Calculated properties

## InCd3 (space group Pm-3m, No. 221)
DFT (r2SCAN) results
average volume per atom: 22.8 Å3/atom

## beta-mercury sulfide
DFT (r2SCAN) results
average volume per atom: 26.1 Å3/atom
observed: volume 25.05 Å³/atom (diffraction)